Compound & Symmetry & System & Theory & Remark & Calculated direct gap E_g,dir [eV] & measured \\
\hline
GaTlSeTe & #69 & +2% axial strain along [100] at fixed cross-section & HSE06@PBE & - & 0.923 & - \\
Ga3InTe4 & #156 & (0001)-plane biaxial strain: -2% & DFT-LDA & doubtful: the gap is so narrow that the bands may be crossed or inverted & 0.778 & - \\
BST 50/50 (BaSrTi2O6) & #6 & - & GGA-PBE & - & 2.639 & BaSrTi2O6 (alloy, Pm-3m): smallest direct gap 3.96 eV (film, optical transmittance) \\
TaAlPb2O6 & #123 & - & rev-vdW-DF2 & - & 1.499 & - \\
cubic tungstia & - & - & GW (G₀W₀@LDA) & - & 2.373 & WO3 (P21/c): smallest direct gap 3.5 eV (direct optical gap, photoelectrochemical) \\
trilithium bismuthide (Li3Bi) & #194 & +2.4% axial strain along [11-20] at fixed cross-section & WC & - & 0.794 & - \\
GaB2N2P & #38 & - & HSE & - & 1.680 & - \\
Sc8InGaAl2N12 & P-1 & -3% biaxial strain in the (001) plane & GGA-PBE & - & 0.728 & - \\
Al2InP3 & #156 & (0001)-plane biaxial strain: -1.2% & GW (G₀W₀@PBE) & - & 2.680 & - \\
Rb3NaH4 & #47 & under uniaxial strain of +0.5% in the [010] direction & HSE06@PBE & - & 3.337 & - \\
Al2InN3 & #156 & (0001)-plane biaxial strain: -4.5% & GGA-PBEsol & - & 0.794 & - \\
SnGeO4 & #31 & -2.4% (001) biaxial strain, out-of-plane dimension fixed & HSE06@PBE & - & 3.024 & - \\
NbTaLi2O6 & #148 & (0001)-plane biaxial strain: +2% & GGA-PBEsol & - & 2.880 & - \\
tetragonal Ru2Si3 & P-4c2 & -1.5% uniaxial strain along [001] & HSE06@PBE & - & 0.777 & unstrained Ru2Si3 (tetragonal (high-temperature), P-4c2): band gap 0.44 eV (high-temperature phase, from resistivity, resistivity vs temperature) \\
rock-salt silver monochloride & #225 & +1.6% axial strain along [001] at fixed cross-section & DFT-LDA & - & 2.587 & unstrained AgCl (Fm-3m): smallest direct gap 5.15 eV (single crystal, direct transition at zone centre) \\
SnCaF4 & #166 & - & HSE06@PBE & - & 4.987 & - \\
Zr3HfO8 & #12 & external pressure of 8 GPa & DFT-LDA & - & 3.836 & - \\
Al4PAs3 & #38 & under +5.4% shear between [001] and [010] & r²SCAN+rVV10 & - & 1.483 & - \\
ZrSSe & - & nanosheet & GGA-PBEsol & - & 1.183 & - \\
carbon dioxide (CO2) & #154 & external pressure of 7.5 GPa & GGA-PBE & - & 6.461 & - \\
ZrHfS4 & #156 & - & r²SCAN+rVV10 & - & 1.880 & - \\
Pb2SnTiO6 & P4/mmm & - & HSE & - & 3.034 & - \\
monoclinic aluminum orthoniobate & - & (001)-plane biaxial strain: -4.5% & GGA-PBE & - & 3.876 & - \\
WSTe & #160 & (0001)-plane biaxial strain: -0.5% & r²SCAN+rVV10 & - & 1.707 & - \\